Computed values

## SbGa₃P₄ (No. 160)
GFN1-xTB (tight binding) results
remark: without LO-TO splitting
highest-frequency Γ mode without LO–TO splitting: 341 1/cm

## cubic strontium zirconium trioxide
GGA-PBEsol results
remark: without LO-TO splitting
highest-frequency Γ mode without LO–TO splitting: 567 1/cm

## NbSiC₂ (No. 186)
DFT-LDA results
remark: without LO-TO splitting
highest-frequency Γ mode without LO–TO splitting: 731 1/cm

## Sr2AgInO4 (P4/mmm)
SevenNet-0 (machine-learned potential) results
remark: without LO-TO splitting
highest-frequency Γ mode without LO–TO splitting: 709 1/cm

## ZnHgAsI (No. 156)
PBE+D3(BJ) results
remark: without LO-TO splitting
highest-frequency Γ mode without LO–TO splitting: 242 1/cm

## L10 NiPt, at 16 gigapascals
SevenNet-0 (machine-learned potential) results
remark: without LO-TO splitting
highest-frequency Γ mode without LO–TO splitting: 235 1/cm

## ordered Ge₀.₇₅Si₀.₂₅ (No. 12), (001) in-plane biaxial strain of -3%
PET-MAD-S 1.6 (machine-learned potential) results
remark: without LO-TO splitting
highest-frequency Γ mode without LO–TO splitting: 494 1/cm

## InGaN2 (P3m1)
GGA-PBE results
remark: without LO-TO splitting
highest-frequency Γ mode without LO–TO splitting: 619 1/cm

## B2 nickel monoaluminide, (111) in-plane biaxial strain of -0.8%
GGA-PBEsol results
remark: without LO-TO splitting
highest-frequency Γ mode without LO–TO splitting: 316 1/cm

## Sn₂CuAg (No. 51)
SevenNet-l3i5 (machine-learned potential) results
remark: without LO-TO splitting
highest-frequency Γ mode without LO–TO splitting: 196 1/cm

## WMoS2Se2 (P3m1)
rev-vdW-DF2 results
remark: without LO-TO splitting
highest-frequency Γ mode without LO–TO splitting: 433 1/cm

## ZrCaNP (No. 160)
PET-OMAD-S (machine-learned potential) results
remark: without LO-TO splitting
highest-frequency Γ mode without LO–TO splitting: 445 1/cm

## In₄Sb₃N (No. 215)
GGA-PBEsol results
remark: without LO-TO splitting
highest-frequency Γ mode without LO–TO splitting: 396 1/cm

## TiMoN2 (P-6m2)
PET-OMat-S (machine-learned potential) results
remark: without LO-TO splitting
highest-frequency Γ mode without LO–TO splitting: 628 1/cm

## MoTaO₄ (No. 14)
MACE-MPA-0 (machine-learned potential) results
remark: doubtful: it relaxed to a cell whose proportions differ from the given one's by over 8%; without LO-TO splitting
highest-frequency Γ mode without LO–TO splitting: 813 1/cm

## TeMoO6 (P4mm)
GGA-PBE results
remark: without LO-TO splitting
highest-frequency Γ mode without LO–TO splitting: 915 1/cm

## PtHfSi (No. 216), (110) in-plane biaxial strain of +2%
GGA-PBE results
remark: without LO-TO splitting
highest-frequency Γ mode without LO–TO splitting: 259 1/cm

## zircon-type thorium orthogermanate, -3% [100] uniaxial strain
GGA-PBEsol results
remark: without LO-TO splitting
highest-frequency Γ mode without LO–TO splitting: 827 1/cm

## rhombohedral lanthanum aluminium oxide, +1.5% [11-20] uniaxial strain
GGA-PBEsol results
remark: without LO-TO splitting
highest-frequency Γ mode without LO–TO splitting: 742 1/cm

## yttrium monosulphide (No. 225), at the lattice parameters of YSe
rSCAN results
remark: without LO-TO splitting
highest-frequency Γ mode without LO–TO splitting: 223 1/cm

## ScZrPt4 (F-43m)
PET-OMat-S (machine-learned potential) results
remark: without LO-TO splitting
highest-frequency Γ mode without LO–TO splitting: 260 1/cm

## ordered Ge₀.₂₅Si₀.₇₅ (No. 156), (0001) in-plane biaxial strain of -2.4%
GFN1-xTB (tight binding) results
remark: without LO-TO splitting
highest-frequency Γ mode without LO–TO splitting: 478 1/cm
expt.: Ge0.25Si0.75 (diamond-type random alloy, Fd-3m): highest zone-centre phonon = 502 cm⁻¹ (film, 300 K, Raman scattering)

## molybdenum mononitride (No. 194), at the lattice parameters of NbN
GGA-PBE results
remark: without LO-TO splitting
highest-frequency Γ mode without LO–TO splitting: 509 1/cm

## Ru₂TaTi (No. 123)
PET-OMat-S (machine-learned potential) results
remark: without LO-TO splitting
highest-frequency Γ mode without LO–TO splitting: 270 1/cm